orthorhombic SnCuAg2 in Pmm2, [001]–[100] shear strain: +1.5% by rev-vdW-DF2 => computed energy band gap 0.00 eV
TaNiSi in Pnma by GGA-PBE => magnetic moment per atom 0.00 Bohr magnetons per atom
rhombohedral ordered Hf0.5Zr0.5C in R-3m by GGA-PBE => unit-cell parameter a 3.309 angstrom, c-axis lattice parameter 16.20 angstrom, theoretical density 9.525 g/cm3, average nearest-neighbor distance 2.334 angstrom, shortest Zr nearest-neighbour distance 2.351 angstrom, maximum first-shell bond length around zirconium 2.351 angstrom
monoclinic Bi3SbTe6 in Cm, +2% (100) biaxial strain by GFN1-xTB (tight binding) => strain energy per atom 4.415 meV per atom, average in-plane stress (tensile positive) 1.143 GPa
cubic Cd3SrF8 in Pm-3m by r²SCAN => mean atomic volume 13.8 Å³ per atom
trigonal Ga2InAs2Sb in P3m1 by PET-OMat-S (machine-learned potential) => wavenumber of the lowest-lying optical phonon at the Brillouin zone centre (negative if imaginary) 39.56 cm^-1
trigonal Al3ScO6 in P-3m1, -3% (0001) biaxial strain by rigid-ion Morse (force field) => mean atomic volume 9.2 Å³ per atom
rhombohedral PtTe in R-3m by r2SCAN+rVV10 => mean atomic volume 23.1 Å³ per atom; vs measured: volume = 22.65 Å³/atom (diffraction)
cubic ordered Al0.75Ga0.25N in Pm-3m, +1.5% (001) biaxial strain by LAK => mean atomic volume 8.8 Å³ per atom
cubic SnSrO3 in Pm-3m, 20 GPa by rev-vdW-DF2 => computed energy band gap 2.46 eV; vs measured: SnSrO3 (Pnma) at ambient pressure: band gap = 3.93 eV
tetragonal Li3Sb in P4/mmm by PET-MAD-S 1.6 (machine-learned potential) => wavenumber of the lowest-lying optical phonon at the Brillouin zone centre (negative if imaginary) 204.8 cm^-1
monoclinic ZnCuO2 in C2/m by r²SCAN => mean atomic volume 9.5 Å³ per atom
monoclinic ordered Sn0.125Si0.875 in Pm by GGA-PBE => unit-cell parameter a 6.531 angstrom, b-axis lattice constant 3.947 angstrom, c-axis lattice parameter 6.853 angstrom, theoretical density 2.963 g/cm3, average nearest-neighbor distance 2.391 angstrom, lattice parameter β (conventional cell) 90.01 degrees
GaAlP2 in P-4m2 by LDA => directionally averaged hole effective mass (harmonic mean) 0.264 m_0
tetragonal CrS2 in I-42d by rev-vdW-DF2 => theoretical density 3.023 g/cm3, average nearest-neighbor distance 2.172 angstrom, unit-cell parameter a 5.101 angstrom, c-axis lattice parameter 9.808 angstrom, d_min(Cr–any atom) 2.172 angstrom
tetragonal Sn4PdCo in P4/mmm by MACE-MPA-0 (machine-learned potential) (remark: without LO-TO splitting) => ω_max(Γ) 177 cm^-1
Be4SeTe3 in P-4m2 by rSCAN => computed energy band gap 2.22 eV
β-FeB in Pnma by MS2 => magnetic moment per atom 0.59 Bohr magnetons per atom; vs measured: saturation moment per atom = 0.56 μB (FeB type, bulk magnetic measurements)
SnBr2, sheet by LDA => E_vac − E_CBM 4.23 eV
monoclinic Cd2As2O7 in C2/m, in the Zn2As2O7 lattice by PBE+D3(BJ) => computed energy band gap 1.99 eV
tetragonal ordered PbHf0.5Ti0.5O3 in P4/mmm by GGA-PBE (remark: doubtful: it includes the strain energy of another functional's geometry) => formation energy from the elements -2.43 eV per atom
beta-Ge3N4 in P63/m by r²SCAN => wavenumber of the lowest-lying optical phonon at the Brillouin zone centre (negative if imaginary) 112.6 cm^-1, average high-frequency dielectric constant 4.774
HfZr2TiSi4 in Pmm2, at 8 GPa by PET-MAD-S 1.6 (machine-learned potential) (remark: doubtful: it relaxed to a cell whose proportions differ from the given one's by over 8%) => mean atomic volume 16.3 Å³ per atom
TiWCu2 in P4/mmm by PET-OMat-S (machine-learned potential) => wavenumber of the lowest-lying optical phonon at the Brillouin zone centre (negative if imaginary) 118.2 cm^-1